{"compound": "O10 Ta3 V1", "space_group": "Pmm2", "method": "PBE", "formation energy [eV per atom]": -2.56}
{"compound": "Ag6 F18 Ti1 V2", "space_group": "P1", "method": "r2SCAN", "largest spin moment on one atom [μB]": 1.000}
{"compound": "In3 P1 Sb2", "space_group": "I4/mmm", "system": "+0.8% [001] uniaxial strain", "method": "PET-OMAD-S (machine-learned potential)", "energy relative to the unstrained cell [meV/atom]": 0.439, "uniaxial stress, positive in tension [GPa]": 0.663}
{"compound": "tetrataenite (NiFe)", "system": "+1.5% [100] uniaxial strain", "method": "EAM (force field)", "energy relative to the unstrained cell [meV/atom]": 1.498, "uniaxial stress, positive in tension [GPa]": 2.912}
{"compound": "In1 O6 Sc1 Zn3", "space_group": "R3m", "system": "+2% [11-20] uniaxial strain", "method": "r2SCAN", "lattice constant a [Å]": 3.378, "lattice constant c [Å]": 41.50, "density [g/cm³]": 5.406, "mean distance to the nearest neighbour [Å]": 1.992, "shortest distance from Zn to its first shell of neighbours [Å]": 1.936, "longest distance from Zn to its first shell of neighbours [Å]": 2.055}
{"compound": "Hf1 N4 Nb3", "space_group": "R-3m", "method": "PET-MAD-S 1.6 (machine-learned potential)", "lowest optical phonon at the zone centre (negative if imaginary) [cm⁻¹]": -114.3}
{"compound": "CaIrO3-type Ga2O3", "space_group": "Cmcm", "method": "r2SCAN", "remark": "doubtful: it includes the strain energy of another functional's geometry", "energy relative to the C2/m structure [meV/atom]": 275.2}
{"compound": "O6 Sb1 Sr2 V1", "space_group": "Pm", "method": "PBE", "shortest distance from Sr to its first shell of neighbours [Å]": 2.534, "longest distance from Sr to its first shell of neighbours [Å]": 2.832}
{"compound": "Cd4 S5 Sr1", "space_group": "R-3m", "method": "PET-OMAD-S (machine-learned potential)", "formation energy [eV per atom]": -0.85}
{"compound": "Co1 Fe2 Mn1", "space_group": "R3m", "method": "PBE", "remark": "doubtful", "density [g/cm³]": 8.591, "mean distance to the nearest neighbour [Å]": 2.462, "lattice constant a [Å]": 2.485, "lattice constant c [Å]": 24.46, "mean distance from the Mn site to its 12 nearest neighbours [Å]": 2.474}
{"compound": "Pt1 Rh1", "space_group": "R-3m", "system": "biaxial ε∥ = -1.6%, (0001) plane", "method": "PBEsol", "volume [Å³ per atom]": 14.0}
{"compound": "S4 Sn1 Zr1", "space_group": "P2/m", "system": "+2% strain along [001], no Poisson relaxation", "method": "LDA", "remark": "without LO-TO splitting", "highest zone-center phonon [cm⁻¹]": 328}
{"compound": "ZrSnS2Se2", "space_group": "C2", "system": "+3% uniaxial strain along [010], other dimensions held", "method": "PBE", "energy relative to the unstrained cell [meV/atom]": 1.309, "uniaxial stress, positive in tension [GPa]": 0.592}
{"compound": "Hf2 S1 Se3", "space_group": "P-3m1", "system": "biaxial ε∥ = -1%, (0001) plane", "method": "LDA", "remark": "doubtful: the gap is so narrow that the bands may be crossed or inverted", "calculated smallest direct gap [eV]": 1.130, "lab value": "unstrained Hf2 S1 Se3 (alloy, P-3m1): band gap = 1.35 eV (300 K, optical absorption edge)"}
{"compound": "Al1 O7 Sc1 Si2", "space_group": "C2", "system": "biaxial ε∥ = +1.5%, (100) plane", "method": "HSE06", "calculated band gap [eV]": 6.51}
{"compound": "Sn5GeSi4", "space_group": "R3m", "system": "+1% biaxial strain in the (11-20) plane", "method": "PBE", "density of states within about 0.2 eV of the Fermi level [states/eV per atom]": 0.183}
{"compound": "Hg1 Se1 Te1 Zn1", "space_group": "R3m", "system": "biaxial ε∥ = -1.2%, (0001) plane", "method": "Stillinger-Weber (force field)", "lowest optical phonon at the zone centre (negative if imaginary) [cm⁻¹]": 56.50}
{"compound": "Ge1 Ni3 Pt1 Si3", "space_group": "Pm", "system": "biaxial ε∥ = +1.5%, (001) plane", "method": "PBE", "volume [Å³ per atom]": 13.6}
{"compound": "Cl1 Sc1 Te1", "system": "isolated sheet, uniaxial strain of +2% parallel to the shortest primitive vector, no Poisson relaxation", "method": "HSEsol", "electron affinity [eV]": 4.63}
{"compound": "rutile GeO2", "system": "+1.5% [001] uniaxial strain", "method": "LDA", "volume [Å³ per atom]": 9.1, "lab value": "unstrained GeO2 (P42/mnm): volume = 9.26 Å³/atom (diffraction)"}
{"compound": "Co1 Cs1 Nb2 O7", "space_group": "Pmc21", "method": "r2SCAN", "largest spin moment on one atom [μB]": 2.940}
{"compound": "Al1 Ga1 P2", "space_group": "R3m", "system": "biaxial ε∥ = +1%, (11-20) plane", "method": "PBE", "strain normal to the (11-20) plane [%]": -0.526}
{"compound": "Hf2 N5 Ti3", "space_group": "R-3m", "system": "+1% [11-20] uniaxial strain", "method": "MACE-MPA-0 (machine-learned potential)", "volume [Å³ per atom]": 10.5}
{"compound": "chalcopyrite MgSiSb2", "method": "PET-OMAD-S (machine-learned potential)", "formation energy [eV per atom]": -0.02}